Calculated properties

trigonal Mo3 S6 Te2 W1 in P3m1
functional: r²SCAN+rVV10
atomic volume: 19.8 Å3/atom

trigonal Mo1 S1 Se3 Sn1 in P3m1
functional: r²SCAN+rVV10
atomic volume: 22.3 Å3/atom

tetragonal Ga2 N4 Sn1 Zn1 in I4̄
functional: PBEsol
atomic volume: 12.3 Å3/atom

cubic Al1 O4 V1 in F4̄3m, pressure: 6 GPa
functional: HSE06
atomic volume: 19.8 Å3/atom

tetragonal Bi1 Ca4 Cl1 Te2 in I4/mmm
functional: PBEsol
atomic volume: 30.4 Å3/atom

Pb5Se3Te2 in Immm, at 2 GPa
functional: MACE-MPA-0 (machine-learned potential)
atomic volume: 31.0 Å3/atom

trigonal Mg2 S3 Te1 Zn2 in P3m1, pressure: 4 GPa
functional: PBEsol
atomic volume: 21.6 Å3/atom

orthorhombic As2 Hf1 S2 Zr1 in Imm2
functional: r2SCAN
atomic volume: 19.1 Å3/atom

cubic Al1 N1 Y3 in Pm3̄m
functional: PBEsol
atomic volume: 21.1 Å3/atom

ZnO in F-43m, -1.2% uniaxial strain along [001]
functional: HSE06
atomic volume: 11.9 Å3/atom
observed: unstrained ZnO (P63mc): volume = 11.90 Å³/atom (298 K, diffraction)

orthorhombic B4 N1 P3 in Imm2, (010) biaxial strain, ε = +2%
functional: LDA
atomic volume: 14.6 Å3/atom

rhombohedral Ag3 Nb1 S3 Se1 in R3m
functional: rMS-RPBEl
atomic volume: 28.6 Å3/atom

orthorhombic Ge1 Ru4 Si3 Sr2 in Amm2
functional: PBEsol
atomic volume: 18.0 Å3/atom

C3GeSi6 in R3m
functional: HISS
atomic volume: 13.8 Å3/atom

triclinic N2 Nb2 O1 S1 in P1̄
functional: LDA
atomic volume: 11.8 Å3/atom

tetragonal La1 Li1 O1 Se1 in P4/nmm
functional: r²SCAN+D3(BJ)
atomic volume: 18.6 Å3/atom

rhombohedral Cd4 Mg1 Se1 Te4 in R3m
functional: PET-OMAD-S+D3(BJ) (machine-learned potential)
atomic volume: 31.6 Å3/atom

CuPt-ordered InAlP2 in R3m, at 6 GPa
functional: GFN1-xTB (tight binding)
atomic volume: 22.1 Å3/atom

Mg2MnHgTe4 in P3m1
functional: WC
remark: not the ground state
atomic volume: 33.7 Å3/atom

CuTaN2 in P4/mmm
functional: PBEsol
atomic volume: 9.9 Å3/atom
observed: CuTaN2 (R-3m): volume = 12.38 Å³/atom (293 K, diffraction)

cubic Ba2 Fe1 La1 O6 in Fm3̄m
functional: PBEsol
remark: not the ground state
atomic volume: 14.4 Å3/atom

monoclinic Br1 Ga1 S1 in C2/m
functional: BEEF-vdW
atomic volume: 30.6 Å3/atom

Sr2CrTaO6 in I4/m
functional: HSE06
remark: not the ground state
atomic volume: 12.2 Å3/atom

monoclinic Au1 Fe2 Rh1 in C2/m
functional: r2SCAN
atomic volume: 14.0 Å3/atom